compound	symmetry	case	measured	functional	result
cubic Laves phase LuAl2	Fd-3m	at the lattice parameters of ScAl2	unstrained LuAl2 (MgCu2 type, Fd-3m): Debye temperature = 384 K (calorimetric, specific heat)	GGA-PBE	Poisson's ratio (Hill average) 0.216; longitudinal speed of sound in a polycrystal 5.467 km/s; transverse speed of sound in a polycrystal 3.291 km/s; elastic Debye temperature 412.0 K
cubic CsCdCl3	Pm-3m	-	-	GGA-PBEsol	Poisson's ratio (Hill average) 0.302; longitudinal speed of sound in a polycrystal 3.742 km/s; transverse speed of sound in a polycrystal 1.991 km/s; elastic Debye temperature 217.9 K
half-Heusler NbFeSb	-	-	Debye temperature = 375 K (polycrystal, calorimetric, C/T vs T² fit below 11 K)	WC	Poisson's ratio (Hill average) 0.296; longitudinal speed of sound in a polycrystal 5.804 km/s; transverse speed of sound in a polycrystal 3.123 km/s; elastic Debye temperature 403.5 K
cubic perovskite BaMoO3	-	-	-	GGA-PBEsol	Poisson's ratio (Hill average) 0.289; longitudinal speed of sound in a polycrystal 6.742 km/s; transverse speed of sound in a polycrystal 3.672 km/s; elastic Debye temperature 518.3 K
LaB6	Pm-3m	-	Poisson's ratio = 0.2, Debye temperature = 885 K	GGA-PBEsol	Poisson's ratio (Hill average) 0.201; longitudinal speed of sound in a polycrystal 8.658 km/s; transverse speed of sound in a polycrystal 5.295 km/s; elastic Debye temperature 806.2 K
alpha′-Ag3In	-	-	-	WC	Poisson's ratio (Hill average) 0.382; longitudinal speed of sound in a polycrystal 3.723 km/s; transverse speed of sound in a polycrystal 1.629 km/s; elastic Debye temperature 208.7 K
Sr6N2BiAs	Fm-3m	at the lattice parameters of Sr6N2BiSb	-	GGA-PBE	Poisson's ratio (Hill average) 0.161; longitudinal speed of sound in a polycrystal 4.269 km/s; transverse speed of sound in a polycrystal 2.714 km/s; elastic Debye temperature 290.1 K
double perovskite Cs2AgInF6	-	-	-	GGA-PBEsol	Poisson's ratio (Hill average) 0.368; longitudinal speed of sound in a polycrystal 3.453 km/s; transverse speed of sound in a polycrystal 1.578 km/s; elastic Debye temperature 201.1 K
simple cubic Sb	-	-	Sb (R-3m): Poisson's ratio = 0.33 (293 K)	AM05	Poisson's ratio (Hill average) 0.334
SnZrO3	Pm-3m	-	-	LAK	Poisson's ratio (Hill average) 0.292; longitudinal speed of sound in a polycrystal 6.725 km/s; transverse speed of sound in a polycrystal 3.644 km/s; elastic Debye temperature 494.1 K
zinc-blende ZnS	F-43m	-	Poisson's ratio = 0.32 (polycrystal, 293 K, multispectral grade), longitudinal speed of sound = 5.31 km/s (sphalerite), transverse speed of sound = 2.78 km/s (from the shear modulus and density), Debye temperature = 315 K (zincblende)	GGA-PBEsol	Poisson's ratio (Hill average) 0.307; longitudinal speed of sound in a polycrystal 5.464 km/s; transverse speed of sound in a polycrystal 2.883 km/s; elastic Debye temperature 358.1 K
C	Fd-3m	at 1.5 GPa	C (Fd-3m) at ambient pressure: Poisson's ratio = 0.069 (isotropic average of measured elastic constants), Debye temperature = 2230 K (compiled low-temperature limit); C (diamond, Fd-3m) at ambient pressure: longitudinal speed of sound = 18299 m/s, transverse speed of sound = 12.3 km/s (derived from measured elastic constants)	GGA-PBE	Poisson's ratio (Hill average) 0.071; longitudinal speed of sound in a polycrystal 18.03 km/s; transverse speed of sound in a polycrystal 12.26 km/s; elastic Debye temperature 2228 K
Zr4CN3	Pm-3m	at 7.5 GPa	-	GGA-PBEsol	Poisson's ratio (Hill average) 0.237; longitudinal speed of sound in a polycrystal 8.551 km/s; transverse speed of sound in a polycrystal 5.018 km/s; elastic Debye temperature 729.5 K
vacancy-ordered double perovskite Cs2SnCl6	-	-	-	GGA-PBEsol	Poisson's ratio (Hill average) 0.266; longitudinal speed of sound in a polycrystal 2.321 km/s; transverse speed of sound in a polycrystal 1.311 km/s; elastic Debye temperature 138.5 K
vacancy-ordered double perovskite Cs2PtI6	-	-	-	GGA-PBE	Poisson's ratio (Hill average) 0.297; longitudinal speed of sound in a polycrystal 2.032 km/s; transverse speed of sound in a polycrystal 1.092 km/s; elastic Debye temperature 104.7 K
HfNF	F-43m	-	-	PBE+U	Poisson's ratio (Hill average) 0.327; longitudinal speed of sound in a polycrystal 6.024 km/s; transverse speed of sound in a polycrystal 3.054 km/s; elastic Debye temperature 449.8 K
cesium iodide (CsI)	Pm-3m	at the lattice parameters of TlI	unstrained CsI (CsCl structure, Pm-3m): longitudinal speed of sound = 2.212 km/s (polycrystal, derived from elastic constants and density, VRH average); unstrained CsI (CsCl type, Pm-3m): Poisson's ratio = 0.255 (286 K, Hill average of single-crystal elastic constants, ultrasonic pulse), transverse speed of sound = 1.276 km/s (286 K, Hill average from single-crystal constants, ultrasonic pulse), Debye temperature = 120 K (calorimetric)	r²SCAN	Poisson's ratio (Hill average) 0.297; longitudinal speed of sound in a polycrystal 3.303 km/s; transverse speed of sound in a polycrystal 1.776 km/s; elastic Debye temperature 175.2 K
scandium nitride (ScN)	F-43m	at the lattice parameters of InN	unstrained ScN (Fm-3m): Debye temperature = 721 K	GGA-PBE	Poisson's ratio (Hill average) 0.281; longitudinal speed of sound in a polycrystal 7.157 km/s; transverse speed of sound in a polycrystal 3.952 km/s; elastic Debye temperature 518.8 K
CsCl-type CsF	Pm-3m	-	CsF (NaCl structure, Fm-3m): Poisson's ratio = 0.323 (polycrystal, 298 K, Voigt-Reuss-Hill average of single-crystal constants, from single-crystal elastic constants)	PBE+D3(BJ)	Poisson's ratio (Hill average) 0.349
cesium lithium molybdenum oxide (CsLiMoO4)	F-43m	-	-	GGA-PBE	Poisson's ratio (Hill average) 0.335; longitudinal speed of sound in a polycrystal 3.845 km/s; transverse speed of sound in a polycrystal 1.918 km/s; elastic Debye temperature 228.3 K
intermetallic NaRbAu2	Fm-3m	-	-	GGA-PBEsol	Poisson's ratio (Hill average) 0.450; longitudinal speed of sound in a polycrystal 2.190 km/s; transverse speed of sound in a polycrystal 0.661 km/s; elastic Debye temperature 75.66 K
zinc-blende BP	F-43m	-	Poisson's ratio = 0.19, Knoop hardness = 3200 kgf/mm², or 31.38 GPa (sphalerite), Debye temperature = 975 K (adamantine, single crystal)	PBE+D3(BJ)	Poisson's ratio (Hill average) 0.127; Vickers hardness (empirical estimate) 25.55 GPa; longitudinal speed of sound in a polycrystal 11.42 km/s; transverse speed of sound in a polycrystal 7.467 km/s; elastic Debye temperature 1081 K
intermetallic WV2	Fd-3m	-	-	r²SCAN	Poisson's ratio (Hill average) 0.322; longitudinal speed of sound in a polycrystal 5.831 km/s; transverse speed of sound in a polycrystal 2.991 km/s; elastic Debye temperature 413.2 K
cubic Cs2AgInBr6	-	-	-	GGA-PBE	Poisson's ratio (Hill average) 0.415
Pb2FeH6	Fm-3m	-	-	GGA-PBE	Poisson's ratio (Hill average) 0.417
cesium lithium gallium chloride (Cs2LiGaCl6)	Fm-3m	-	-	GGA-PBEsol	Poisson's ratio (Hill average) 0.275; longitudinal speed of sound in a polycrystal 3.456 km/s; transverse speed of sound in a polycrystal 1.926 km/s; elastic Debye temperature 217.8 K
LiBaH3	Pm-3m	-	-	PBE+D4	Poisson's ratio (Hill average) 0.102; longitudinal speed of sound in a polycrystal 4.899 km/s; transverse speed of sound in a polycrystal 3.263 km/s; elastic Debye temperature 458.6 K
Ca6AuSiN2	Fm-3m	at the lattice parameters of Ca6SiGeN2	-	GGA-PBEsol	Poisson's ratio (Hill average) 0.229; longitudinal speed of sound in a polycrystal 5.534 km/s; transverse speed of sound in a polycrystal 3.280 km/s; elastic Debye temperature 389.4 K
KHgCl3	Pm-3m	-	-	LAK	Poisson's ratio (Hill average) 0.371; longitudinal speed of sound in a polycrystal 3.466 km/s; transverse speed of sound in a polycrystal 1.569 km/s; elastic Debye temperature 169.1 K
α-CsCl	Pm-3m	-	Poisson's ratio = 0.266 (CsCl type, 298 K, Hill average from single-crystal constants, ultrasonic pulse), longitudinal speed of sound = 2.839 km/s (CsCl structure, polycrystal, derived from elastic constants and density, VRH average), transverse speed of sound = 1.576 km/s (CsCl type, 293 K, Hill average from single-crystal constants, ultrasonic pulse), Debye temperature = 168 K	GGA-PBEsol	Poisson's ratio (Hill average) 0.255; longitudinal speed of sound in a polycrystal 2.818 km/s; transverse speed of sound in a polycrystal 1.615 km/s; elastic Debye temperature 165.6 K
half-Heusler HfPtGe	-	-	-	LDA	Poisson's ratio (Hill average) 0.328; longitudinal speed of sound in a polycrystal 4.466 km/s; transverse speed of sound in a polycrystal 2.259 km/s; elastic Debye temperature 284.5 K
B1 MgS	-	-	-	GGA-PBEsol	Poisson's ratio (Hill average) 0.217; longitudinal speed of sound in a polycrystal 7.524 km/s; transverse speed of sound in a polycrystal 4.524 km/s; elastic Debye temperature 575.4 K